Within DFT (LDA), L12 MnNi₃ (space group No. 221) is found to have a magnetization M of 1.04 Bohr magnetons per atom. Experiment gives it a saturation moment per atom of 1.015 μB (ordered, annealed 3 weeks at 470 C, extrapolated to infinite field and 0 K, specific magnetization).
Within DFT-PBE, a (1 0 0) slab of orthorhombic AgCu₂Sn (space group No. 31) (4.4 Å thick) (remark: doubtful: it includes the strain energy of another functional's geometry) is found to have a γ_surf of 0.57 J/m².
monoclinic Au₃CuSn₄ (space group No. 12) was studied in PBE+D3, where its electronic density of states near the Fermi level (within about 0.2 eV) equals 0.321 states/eV per atom.
monoclinic ordered Bi₂S₀.₅Se₂.₅ (space group No. 12) was studied in DFT (LDA) (remark: doubtful: it includes the strain energy of another functional's geometry), where its ΔHf equals -0.37 eV per atom.
Within DFT-PBE, a (0 0 1) slab of bcc molybdenum (9.4 Å thick) is found to have an electronic density of states near the Fermi level (within about 0.2 eV) of 0.952 states/eV per atom.
A F dopant on an O site (next to 1 Ir and 2 Nb) in orthorhombic Ir₂NbVO₈ (space group No. 47) (1/16 substitution) was studied in DFT-r2SCAN, where its electronic density of states near the Fermi level (within about 0.4 eV) equals 0.368 states/eV per atom, its spin polarisation in the vicinity of the Fermi level equals 30.68 %, its total spin magnetic moment of the cell equals 0.872 μB and its maximum atom-resolved spin moment equals 0.867 μB.
Within r²SCAN+rVV10+SOC, a neutral Ti monovacancy in tetragonal TiTaNb₂C₄ (space group No. 99) (supercell size: 32 atoms, reference: pure elements) (remark: doubtful: it includes the strain energy of another functional's geometry) is found to have an energy of formation of 6.20 eV.
monoclinic Mg₃ZnCd₂S₃Se₃ (space group No. 8) was studied in PET-MAD-S 1.6 (machine-learned potential), where its bulk modulus K equals 55 GPa.
Within PBE0, a neutral As monovacancy in WZ aluminum arsenide (72-atom host supercell) (remark: doubtful) is found to have a total spin magnetic moment of the cell of 1 μB.
fluorite calcium fluoride was studied in DFT-PBE, where its lattice constant a equals 5.515 Å. In the lab, it shows a = 5.463 Å (cubic, 300 K).
Within DFT-PBE, a neutral Zr monovacancy in reidite (zirconium silicate) (24-atom host supercell) is found to have an average outward displacement of the defect's nearest neighbors of 0.143 Å and a maximum atomic displacement in the host lattice of 0.251 Å.
Within PET-OMat-S (machine-learned potential), monoclinic Nb₄C₃N₂ (space group No. 12) is found to have a G_VRH of 95.27 GPa, a VRH Young's modulus of 235.5 GPa, a highest Γ-point phonon frequency of the simulation cell of 818.6 1/cm, a Hill-averaged Poisson ratio of 0.236, an aggregate compressional wave velocity VP of 6.575 km/s and an aggregate shear-wave velocity VS of 3.866 km/s.
Within DFT (LDA), a free-standing 2D crystal of orthorhombic chromium sulfide bromide (CrSBr) (space group No. 59) (1 monolayer) is found to have an energy of cleavage of 0.16 J/m².
A (0 0 1) slab of monoclinic CoPdGe₂ (space group No. 4) (9.7 Å thick) was studied in DFT-PBEsol, where its vacuum work function equals 4.54 eV.
orthorhombic Mn₂Fe₃Ni₇ (space group No. 69) was studied in DFT-r2SCAN, where its ΔHf equals -0.12 eV per atom.
NaBiS2 (space group Fdd2) was studied in PBE+D3(BJ) (remark: doubtful: it includes the strain energy of another functional's geometry), where its ΔHf equals -0.87 eV per atom.
A free-standing 2D crystal of monoclinic ordered W₀.₅Mo₀.₅STe (space group No. 8) (1 monolayer) was studied in r²SCAN+D3(BJ), where its conduction-band effective mass equals 0.62 m_0.
A neutral Ti monovacancy (site 2 of 2) in monoclinic ordered Zr₀.₂Ti₀.₈N (space group No. 12) (supercell size: 30 atoms, reference: pure elements) was studied in PET-OMat-S (machine-learned potential), where its energy of formation equals 3.13 eV.
Within DFT-PBE, a (101̄1) slab of rhombohedral bismuth (space group No. 166) (11.1 Å thick) is found to have a γ_surf of 0.30 J/m². When Bi (phase not stated) is measured, the mean surface energy is 0.55 J/m² (523 K, approximate value).
Within DFT-PBEsol, a neutral Te monovacancy in a sheet of tungsten ditelluride (WTe₂) (36-atom host supercell) (remark: doubtful) is found to have an E_vac − E_CBM of 3.80 eV.
A free-standing 2D crystal of β-indium monoselenide (1 monolayer) was studied in HSE06@PBE, where its E_vac − E_CBM equals 4.11 eV. In experiments on InSe (layered, R3m), the electron affinity is 4.45 eV (few layers).
Within DFT-PBEsol, a (0 1 0) slab of orthorhombic ordered Hf₀.₅Ti₀.₅Si (space group No. 26) (15.3 Å thick) is found to have an electronic density of states near the Fermi level (within about 0.2 eV) of 0.610 states/eV per atom.
A (0001) slab of hexagonal AuAg₃ (space group No. 194) (4.7 Å thick) was studied in DFT-PBEsol (remark: doubtful), where its electronic density of states near the Fermi level (within about 0.2 eV) equals 0.260 states/eV per atom.
Within DFT (LDA), Pb substituting for Hg in CsCl-type LiHg (space group Pm-3m) (1 in 16) is found to have an electronic density of states near the Fermi level (within about 0.4 eV) of 0.312 states/eV per atom.
Within DFT-PBEsol, a (1 0 0) slab of tetragonal zirconium trialuminide (10.0 Å thick) is found to have a mean distance to the closest neighbouring atom of 2.817 Å, a slab thickness between the outermost nuclei of 8.334 Å and a shortest interatomic distance of 2.784 Å.
Within HSEsol, a neutral Se monovacancy (next to 3 Bi and 3 Sb) in a sheet of BiSbSe₃ (35-atom host supercell) (remark: doubtful) is found to have an E_vac − E_CBM of 4.70 eV.
Within PBE+rVV10L, the (110) surface of Ta2RuCo (space group P4/mmm) (8.5 Å film) is found to have a vacuum work function of 4.53 eV.
Within MACE-MPA-0 (machine-learned potential), monoclinic ordered Ca₅Zn₀.₅Cd₀.₅O₆ (space group No. 12) is found to have a volume of 13.7 Å³ per atom.
A free-standing 2D crystal of orthorhombic antimony telluride (Sb₂Te₃) (space group No. 62) (2 layers thick) was studied in PBE+D3(BJ), where its IP equals 4.59 eV.
Within DFT-r2SCAN, a Cl dopant on a Se site in tetragonal Zr₂As₃Se (space group No. 99) (1/4 substitution) is found to have a ΔE_sub of 0.38 eV.
A (1 0 1) slab of tetragonal KAlTe₂ (space group No. 140) (10.7 Å thick) was studied in DFT-PBEsol, where its calculated Eg equals 1.90 eV.
Within PBE+D3(BJ), a (1 0 0) slab of orthorhombic ordered In₀.₅Al₀.₅N (space group No. 33) (5.8 Å thick) is found to have an IP of 5.26 eV.